| Compound | Symmetry | System | Method | Remark | Result | experiment |
|---|---|---|---|---|---|---|
| Sn2P2Te5 | P-3m1 | on the lattice of Ge2P2Te5 | DFT (LDA) | without LO-TO splitting | maximum zone-center phonon frequency (no LO-TO splitting) 271 1/cm | - |
| Ba2ZrSnO6 | Fm-3m | - | hybrid DFT (HSE06) | - | computed minimum direct band gap 5.992 eV | BaZr0.5Sn0.5O3 (alloy, Pm-3m): band gap 4.2 eV (UV-vis diffuse reflectance at room temperature) |
| MgZr3O | Pm-3m | - | hybrid DFT (HSE06) | - | lowest optical phonon frequency at Γ (imaginary shown as negative) -160.2 1/cm | - |
| ZnCdSe2 | Cm | - | sX-LDA | - | computed energy gap 1.8 eV | ZnCdSe2 (alloy, F-43m): band gap 2.1 eV (experimental value quoted from Adachi's 2009 compilation) |
| K2AgNbO4 | I-4 | - | MACE-MPA-0 (machine-learned potential) | - | bulk modulus K 38 GPa | - |
| Ga3Al2N4P | Cm | (010) biaxial strain, ε = +2% | DFT (PBEsol) | - | lowest optical phonon frequency at Γ (imaginary shown as negative) 103.9 1/cm | - |
| MgZnGeSe4 | I-4 | - | PET-MAD-S 1.6 (machine-learned potential) | - | bulk modulus K 34 GPa | - |
| Rb2PdHg2Cl8 | C2/m | +2.25% shear strain between [010] and [001] | DFT (PBEsol) | without LO-TO splitting | maximum zone-center phonon frequency (no LO-TO splitting) 339 1/cm | - |
| VTa2N3 | R32 | - | LAK | - | atomic volume 10 A^3/atom | - |
| Ca4P2HI | R-3m | - | DFT (r2SCAN) | - | effective mass of electrons 0.60 m₀ | - |
| TaVCu6Zn4 | I4/mmm | at 20 GPa | MACE-MPA-0 (machine-learned potential) | without LO-TO splitting | maximum zone-center phonon frequency (no LO-TO splitting) 280 1/cm | - |
| Rb2I2BrCl | Cm | 1/1 superlattice | DFT (r2SCAN) | - | frequency of the highest optical mode at Γ in the computed cell 183.5 1/cm | - |